Simulation summary

Calculations on tin cadmium oxide (SnCdO2) (space group #99) with rev-vdW-DF2 yield a volume of 18.4 Å³ per atom.
With PET-OMAD-S (machine-learned potential), we obtain for AuNa5O2S (space group #123) ((001) biaxial strain, ε = -0.8%) a volume of 19.2 Å³ per atom.
With PBE, we obtain for ilmenite-type MgO3Sn (space group #148) a B0 of 140 GPa.
With r2SCAN+SOC, we obtain for Ca3GeS (space group #62) (remark: doubtful: it includes the strain energy of another functional's geometry) a ΔEf of -1.34 eV atom⁻¹.
Calculations on WMoS2Se2 (space group P-6m2) (+2% uniaxial strain along [1-100], other dimensions held) with GFN1-xTB (tight binding) yield a computed energy band gap of 1.18 eV. As measured, WMoS2Se2 (alloy, P63/mmc) has an optical gap of 1.74 eV (nanostructure, UV-Vis absorbance).
Calculations on Ge2HfO8Zr (space group #82) (-0.5% uniaxial deformation along [110]) with PBE yield a volume of 10.6 Å³ per atom.
Calculations on vanadium molybdenum nitride (VMoN2) (space group #164) with PBEsol yield a volume of 9.1 Å³ per atom.
Calculations on scandium bismuth oxide (ScBiO3) (space group #8) with r2SCAN (remark: doubtful: it includes the strain energy of another functional's geometry) yield a ΔEf of -2.49 eV atom⁻¹.
With PBEsol, we obtain for Cs2TiWCl6 (space group P-3m1) a ΔEf of -1.38 eV atom⁻¹.
With MACE-MPA-0 (machine-learned potential), we obtain for yttrium barium copper oxide (YBa2Cu3O7) (space group #47) (+1% uniaxial deformation along [100]) a strain energy of 0.634 meV/atom and a σ (uniaxial, tension positive) of 1.455 GPa.
Calculations on Ga4N3P (space group #156) ((10-10) biaxial strain, ε = -1.5%) with PBE yield a density of states within about 0.2 eV of the Fermi energy of 0.053 states/eV per atom, a strain energy of 5.573 meV/atom and a ⟨σ∥⟩ (tension positive) of -4.222 GPa.
With PBEsol, we obtain for InAuO (space group Cmme) (remark: doubtful) a cell parameter along the b axis of 8.485 Å, a unit cell dimension c of 4.494 Å and an average of the 2 shortest interatomic distances from the Au site of 2.014 Å.
Calculations on the Mn-Fe-Co compound MnFeCo (space group #156) (+2.4% axial strain along [11-20] at fixed cross-section) with vdW-DF-cx (remark: doubtful) yield a density of states within about 0.2 eV of the Fermi energy of 1.411 states/eV per atom, an avg. Fermi velocity vF of 2.840 10⁵ m/s, a spin polarization near EF of -5.27 % and a maximum site-projected spin moment of 0.875 μ_B.
With HSE06@PBE, we obtain for magnesium zinc oxide (Mg2ZnO3) (space group #164) ((0001) biaxial strain, ε = +1.5%) a computed lowest direct bandgap of 4.956 eV.
Calculations on 2H-WSe2 (space group P63/mmc) (-4.5% biaxial strain in the (0001) plane) with GFN1-xTB (tight binding) yield a volume of 17.4 Å³ per atom. Experiment gives unstrained WSe2 (P63/mmc) a volume of 20.15 Å³/atom (diffraction).
With LDA, we obtain for Fe2Co2Au3 (space group I4mm) a density of states within about 0.2 eV of the Fermi energy of 1.091 states/eV per atom, a spin polarization near EF of -69.70 % and a maximum site-projected spin moment of 2.837 μ_B.
Calculations on WMoO6 (space group Amm2) with GLLB-SC yield a computed energy band gap of 2.97 eV.
Calculations on B4N3P (space group Imm2) with LDA (remark: doubtful: it includes the strain energy of another functional's geometry) yield a ΔEf of -0.72 eV atom⁻¹.
Calculations on iron selenide (FeSe) (space group #129) (+1.5% uniaxial deformation along [110]) with r2SCAN (remark: doubtful) yield a computed energy band gap of 0.00 eV.
With PBE, we obtain for rutile F2Zn (space group #136) (shear strain of +0.75% between the [001] and [100] directions) a lowest optical phonon frequency at Γ (imaginary shown as negative) of 71.32 1/cm, a mean high-frequency relative permittivity of 2.567 and an orientationally averaged refractive index in the long-wavelength limit of 1.602. Experimentally, unstrained F2Zn (rutile, P42/mnm) has a refractive index of 1.497 (single crystal).
With PET-OMat-S (machine-learned potential), we obtain for rhombohedral FeLaO3 a volume of 12.5 Å³ per atom. Measurements on FeLaO3 (Pnma) find a volume of 12.14 Å³/atom (275 K, diffraction).
Calculations on YNiPdAl3 (space group P63/mmc) with PET-OMat-S (machine-learned potential) yield a lowest optical phonon frequency at Γ (imaginary shown as negative) of 80.74 1/cm.
With PBE, we obtain for SrPbNd4O8 (space group Amm2) (+1.5% biaxial strain in the (010) plane) (remark: doubtful: the reference from which the result counts may be unsound) a strain energy of -14.53 meV/atom.
Calculations on gallium aluminum antimonide (Ga3AlSb4) (space group #160) (+2% uniaxial deformation along [0001]) with PBE yield a volume of 30.4 Å³ per atom.
Calculations on silver tantalum sulfide (AgTaS3) (space group #161) with PET-OMAD-S+D3(BJ) (machine-learned potential) (remark: without LO-TO splitting) yield a highest Γ-point phonon frequency of 458 1/cm.
With rSCAN, we obtain for ZnCdO2 (space group P4/mmm) (remark: doubtful) a density of states within about 0.2 eV of the Fermi energy of 0.012 states/eV per atom.
With GFN1-xTB (tight binding), we obtain for Ge6Si5Sn (space group #5) a volume of 23.7 Å³ per atom.
Calculations on Ge3Si3Ta10 (space group #42) (+2.4% axial strain along [100] at fixed cross-section) with LDA yield a density of states within about 0.4 eV of the Fermi energy of 0.390 states/eV per atom.
Calculations on α′-Ag3In (space group Pm-3m) (at 10 GPa) with SCAN yield an avg. Fermi velocity vF of 13.67 10⁵ m/s.
Calculations on vanadium selenide (V2Se5) (space group #139) (P = 6 GPa) with PET-MAD-S 1.6 (machine-learned potential) yield a volume of 21.5 Å³ per atom.
With LDA+U, we obtain for cubic CaMnO3 (P = 5 GPa) a maximum site-projected spin moment of 2.847 μ_B. Experiment gives CaMnO3 (orthorhombic perovskite, Pnma) at ambient pressure an ordered moment of 2.75 μB (for Mn).
With LDA, we obtain for calcium cadmium fluoride (CaCdF4) (space group #166) an average electron effective mass of 0.54 m_e.